First-principles data

Formula, Symmetry, System, Functional, Remark, Result, observed
tetragonal scheelite BiVO₄(001) surface, I4₁/a, thickness t = 11.8 Å, HSE06, -, theoretical band gap E_g 3.46 eV, -
AuBr, P42/ncm, "sheet, 1 layer", HSE06@PBE, -, theoretical band gap E_g 2.86 eV, -
zinc-blende CdS(110) surface, -, thickness t = 16.8 Å, PBE, -, mean NN distance 2.534 Å; film thickness measured between the outermost atomic centers 15.01 Å; minimum distance between any two atoms 2.486 Å, -
tetragonal HfO₂, P4₂/nmc, "Zr replacing Hf, substitution level 1/8", RPBE, doubtful: it includes the strain energy of another functional's geometry, ΔE_sub -0.04 eV, -
hexagonal TiTaSi₂, P6̄m2, -, MS2, -, DOS within ~0.2 eV of E_F 0.386 states/eV per atom; Fermi-surface average of v_F 7.038 10⁵ m/s, -
trigonal ordered In₀.₇₅Al₀.₂₅P(112̄0) surface, P3m1, thickness t = 4.1 Å, PBEsol, -, electron affinity 3.70 eV, -
BaSrZr2O6, Fm-3m, -, LDA, doubtful, reciprocal of the direction-averaged inverse hole effective mass 1.186 m_0, -
monoclinic Ni₃Se₄(001) surface, -, thickness t = 5.3 Å, PBE, -, electron work function 5.12 eV, -
hexagonal MoRu₃Cu₂, P6̄m2, -, r2SCAN, -, DOS within ~0.4 eV of E_F 1.042 states/eV per atom, -
monoclinic HfSn₃S₈, Cm, "Bi replacing Sn (site 3 of 3), substitution level 1/6", r2SCAN+D3(BJ)-ATM, doubtful: it includes the strain energy of another functional's geometry, ΔE_sub 1.49 eV, -
cubic K₃Ba, Fm3̄m, -, LDA, -, DOS within ~0.4 eV of E_F 1.159 states/eV per atom; mixing energy relative to K and Ba in the Im3̄m structure 131.4 meV/atom, -
Bi3Sb3Te4Se2, P3m1, "neutral Sb interstitial, 36-atom cell, from the pure elements", PBE+D3(BJ), doubtful, ΔE_f 2.17 eV, -
Mg₂ZnO₃, -, "slab cut parallel to the (001) plane, slab thickness ca. 9 Å, Miller indices {110} in the underlying cubic lattice, Cu substitution at the outermost Mg positions", PBE, -, theoretical band gap E_g 0.00 eV, -
orthorhombic GeSi₃C₃Sn, Pmm2, "neutral Sn vacancy, relative to the pure elements, supercell of 32 atoms", PET-MAD-S 1.6 (machine-learned potential), -, ΔE_f -0.20 eV, -
NbW3S5Se3, Cm, "neutral W vacancy (next to 5 S and 1 Se), 24-atom cell, from the pure elements", PBE+D3(BJ), -, ΔE_f 5.67 eV, -
SnPtS4, C2/m, "sheet, 2 layers", rev-vdW-DF2, -, VBM depth below vacuum 6.20 eV, -
TiN, -, "C replacing N, substitution level 1/16", PBEsol, -, DOS within ~0.4 eV of E_F 0.402 states/eV per atom, -
Ti, -, "slab cut parallel to the (0001) plane, thickness ≈ 12 Å, Nb substituted for the outermost Ti", PBEsol, -, mean NN distance 2.620 Å; vertical distance between the top and bottom atoms 10.81 Å; d_NN between a substituted site and the rest of the film 2.604 Å, -
chalcopyrite ZnGeP₂, -, "neutral P vacancy, 32-atom host supercell", BLYP, "doubtful: the moment doesn't fit the electron count, so bands are partly filled on this k-mesh", total magnetic moment per cell 0.529 Bohr magnetons; highest spin moment of any atom 0.087 Bohr magnetons, -
wurtzite CdTe(112̄0) surface, -, thickness t = 14.0 Å, RPBE+D3, -, theoretical band gap E_g 1.39 eV, "CdTe (wurtzite, P63mc): band gap 1.53 eV (nanostructure, micro-photoluminescence)"
tetragonal TiWNi₂(110) surface, P4/mmm, thickness t = 5.6 Å, PBEsol, -, theoretical band gap E_g 0.00 eV, -
orthorhombic Mg₃SeTe₂, Imm2, "Zn replacing Mg (next to 1 Se and 3 Te), substitution level 1/15", PBEsol, -, ΔE_sub 0.98 eV, -
trigonal Sn₂SiGe₃, P3m1, "Sb replacing Ge (next to 1 Si and 3 Sn), substitution level 1/12", PBEsol, -, ΔE_sub 0.58 eV, -
rhombohedral NaSn₂As₂(112̄0) surface, R3̄m, thickness t = 4.1 Å, r2SCAN+SOC, -, DOS within ~0.2 eV of E_F 0.424 states/eV per atom, -